Simulation summary

At the HSE06@PBE level, a (11-20) thin film of BaSrO2 (parent-cubic {110} orientation, with a thickness of about 8 Å) shows a conduction band minimum below the vacuum level of 1.07 eV.
According to DFT (PBE), rhombohedral KNbO3 (space group R3m) has a cell parameter a of 5.734 Å and a lattice constant c of 7.059 Å.
According to PBE0@PBE, a (010)-oriented surface of Al4PAs3 (space group Cm) (9.9 Å thick layer) has a conduction band minimum below the vacuum level of 3.27 eV.
At the DFT (LDA) level, diamond cubic Si (space group Fd-3m) shows an atomic volume of 19.6 Å³ per atom. In the lab, it shows a volume of 20.02 Å³/atom (diffraction).